Calculated properties

At the r2SCAN+rVV10 level, NbBSe [R-3m, #166] (uniaxial strain ε = +0.75% along [1-100]) shows an atomic volume of 15.2 Å³/atom.
According to vdW-DF2, BaSn2O3 [C2/c, #15] has an atomic volume of 23.2 Å³/atom.
According to GGA-PBEsol, Ti4NbVSi4 [P4/m, #83] has an atomic volume of 14.6 Å³/atom.
At the PET-OMat-S (machine-learned potential) level, MgTlBiCl6 [P312, #149] (under biaxial strain of +1.2% in the (11-20) plane) shows an atomic volume of 32.8 Å³/atom.
According to r²SCAN, In2BiSbS6 [Pmn21, #31] (under biaxial strain of +1.5% in the (100) plane) has an atomic volume of 25.2 Å³/atom.
According to r²SCAN, ZrO2 [P42/nmc] (+1% uniaxial strain along [001]) has an atomic volume of 11.4 Å³/atom. Experimentally, unstrained ZrO2 (P42/nmc) has a volume of 11.16 Å³/atom (diffraction).
According to HSE, SrCu3S4 [Cmmm, #65] has an atomic volume of 22.4 Å³/atom.
At the GGA-PBEsol level, Zr3SiC [Pm-3m, #221] shows an atomic volume of 17.4 Å³/atom.
According to PET-OMAD-S (machine-learned potential), HfTi2Ir9 [P-3m1, #164] has an atomic volume of 14.4 Å³/atom.
At the r²SCAN level, SrBiAsO6 [P312] (-2.4% biaxial strain in the (0001) plane) shows an atomic volume of 13.9 Å³/atom.
At the EAM (force field) level, Pd2Pt3Ag4 [Fmm2, #42] shows an atomic volume of 15.3 Å³/atom.
At the r²SCAN level, TaMoSi2C4 [P3m1, #156] (under 4 GPa) shows an atomic volume of 11.8 Å³/atom.
At the PET-OMAD-S (machine-learned potential) level, InSnSb [F-43m, #216] shows an atomic volume of 31.0 Å³/atom.
At the GGA-PBEsol level, AlGaNP [P1, #1] shows an atomic volume of 15.2 Å³/atom.
According to TPSS, ordered Ba0.25Sr0.25Ca0.5O [Cmmm, #65] has an atomic volume of 16.9 Å³/atom.
At the r²SCAN level, 2H-GaSb shows an atomic volume of 28.8 Å³/atom.
At the PET-OMat-S (machine-learned potential) level, ordered Hg0.4Cd0.6S0.8Se0.2 [R3m, #160] (under biaxial strain of +2% in the (0001) plane) shows an atomic volume of 27.9 Å³/atom.
At the GGA-PBEsol level, ordered MgS0.5Se0.5 [P-4m2, #115] (uniaxial strain ε = +1.2% along [001]) shows an atomic volume of 24.3 Å³/atom.
At the HSE level, LaAg2Au2In [Imm2, #44] shows an atomic volume of 21.3 Å³/atom.
At the GGA-PBEsol level, InAl2BN4 [P-42m, #111] (under biaxial strain of +1% in the (001) plane) shows an atomic volume of 10.3 Å³/atom.
At the GGA-PBEsol level, InGaZnO4 [R3m, #160] (under 8 GPa) shows an atomic volume of 11.2 Å³/atom.
At the PBEsol+D3 level, Cs2GeCl5Br [I4mm, #107] (uniaxial strain ε = +0.8% along [110]) shows an atomic volume of 28.3 Å³/atom.
According to rigid-ion Morse (force field), Sr3Sn2O7 [Cmmm] has an atomic volume of 14.3 Å³/atom. Experiment gives Sr3Sn2O7 (Cmcm) a volume of 14.12 Å³/atom (diffraction).
According to MS1, Ru2Ni3Ag [P4/mmm, #123] has an atomic volume of 12.5 Å³/atom.
At the HSE level, ordered GeS0.5Te0.5 [Cm, #8] (under biaxial strain of +1% in the (100) plane) shows an atomic volume of 24.5 Å³/atom.
According to SevenNet-l3i5 (machine-learned potential), La3LuLi4O4 [I4mm, #107] (remark: doubtful: it relaxed to a cell whose proportions differ from the given one's by over 8%) has an atomic volume of 25.9 Å³/atom.
At the r2SCAN+SOC level, CaLa2Zn [P4/mmm, #123] (under biaxial strain of +0.8% in the (100) plane) shows an atomic volume of 34.3 Å³/atom.
At the r2SCAN+SOC level, AuCd2Ga [R3m] shows an atomic volume of 21.6 Å³/atom.
At the r²SCAN level, InAlN2 [P3m1] (+0.75% uniaxial strain along [0001]) shows an atomic volume of 13.0 Å³/atom.
At the r²SCAN level, ordered AgGaS0.5Se1.5 [C2, #5] (under biaxial strain of +1.6% in the (001) plane) shows an atomic volume of 24.2 Å³/atom.
According to r2SCAN+D3(BJ)-ATM, WTiSiN [Pmm2, #25] has an atomic volume of 12.6 Å³/atom.
According to AM05, CsRbCaCl4 [I4mm, #107] (under biaxial strain of +2.4% in the (001) plane) has an atomic volume of 36.3 Å³/atom.